DFT results

Rb3KNa4S4 (rubidium potassium sodium sulfide) (I4mm, #107) / MACE-MPA-0 (machine-learned potential) / formation energy from the elements: -1.07 eV/atom
CdZn7S6Se2 (P3m1, #156) / DFT-r2SCAN (remark: without LO-TO splitting) / highest phonon wavenumber at q = 0 (without LO–TO splitting): 342 cm-1
Hf3ZrN (Pm-3m) / DFT (LDA) / density of states within about 0.2 eV of the Fermi energy: 0.765 states/eV per atom
In3GaAs4 (Amm2) / DFT-r2SCAN (remark: without LO-TO splitting) / highest phonon wavenumber at q = 0 (without LO–TO splitting): 230 cm-1
Ta-Pt compound TaPt2 (Immm, #71), at 3 GPa / r2SCAN+SOC / volume per atom: 15.6 Å^3/atom; vs lab value: TaPt2 (Cmcm) at ambient pressure: volume 15.90 Å³/atom (diffraction)
MgCdZn2O4 (magnesium cadmium zinc oxide) (I-4m2, #119), +1% biaxial strain in the (001) plane / DFT-r2SCAN / ε⊥ (normal to the (001) plane): -0.951 %
Sr2ZrTiO6 (strontium zirconium titanium oxide) (C2/m, #12), -1.6% biaxial strain in the (001) plane / DFT-r2SCAN (remark: without LO-TO splitting) / highest phonon wavenumber at q = 0 (without LO–TO splitting): 836 cm-1
Pt-Ag compound PtAg3 (Pm-3m, #221), -1% biaxial strain in the (111) plane / EAM (force field) (remark: without LO-TO splitting) / highest phonon wavenumber at q = 0 (without LO–TO splitting): 202 cm-1
In3N2P (I-4m2, #119) / vdW-DF-cx / formation energy from the elements: 0.04 eV/atom
K2PtS2 (potassium platinum sulfide) (Immm, #71), +3% biaxial strain in the (010) plane / DFT-r2SCAN / volume per atom: 25.1 Å^3/atom; vs lab value: unstrained K2PtS2 (Immm): volume 23.82 Å³/atom (diffraction)
BeZn2CdTe4 (beryllium zinc cadmium telluride) (P-42m, #111) / r2SCAN+SOC / formation energy from the elements: -0.50 eV/atom
InGaAl4P2Bi4 (Cm) / HISS+SOC / calculated Eg: 0.31 eV
IrSi2 (Fm-3m) / WC / density of states within about 0.2 eV of the Fermi energy: 0.335 states/eV per atom / Fermi-surface average of vF: 7.822 10⁵ m/s
Ga6P2As3Sb (P-4m2, #115) / r2SCAN+D3(BJ)-ATM+SOC / formation energy from the elements: -0.40 eV/atom
MgGeP2O8 (C2/m, #12) / SevenNet-0+D3(BJ) (machine-learned potential) (remark: without LO-TO splitting) / highest phonon wavenumber at q = 0 (without LO–TO splitting): 1195 cm-1
Mo2Ge (molybdenum germanide) (P-31m, #162) / DFT (LDA) (remark: doubtful: it relaxed to a cell whose proportions differ from the given one's by over 8%) / volume per atom: 17.9 Å^3/atom
Rb2AuF (rubidium gold fluoride) (R-3m, #166) / DFT (LDA) / volume per atom: 26.6 Å^3/atom
ZnSnAsSb (R3m) / r2SCAN+D3(BJ) / volume per atom: 27.8 Å^3/atom
BaMg4Ga2Si (P4/mmm) / DFT-r2SCAN / min. optical phonon freq. at Γ (imag. as negative): 92.19 cm-1
La6Ti3O2 (I4/mmm) / DFT-r2SCAN / volume per atom: 26.8 Å^3/atom
ordered Cd0.8Mg0.2Te (Imm2, #44) / DFT-r2SCAN / reciprocal of the direction-averaged inverse hole effective mass: 0.302 m0
CaAg2Se2 (calcium silver selenide) (P-3m1, #164) / DFT-PBEsol / electron effective mass: 0.08 m0
TiSnSSe3 (Cm) / PET-MAD-S 1.6+D3(BJ) (machine-learned potential) (remark: doubtful) / volume per atom: 23.3 Å^3/atom
K2TeCl4I2 (I4/m) / DFT-PBEsol / electron effective mass: 0.60 m0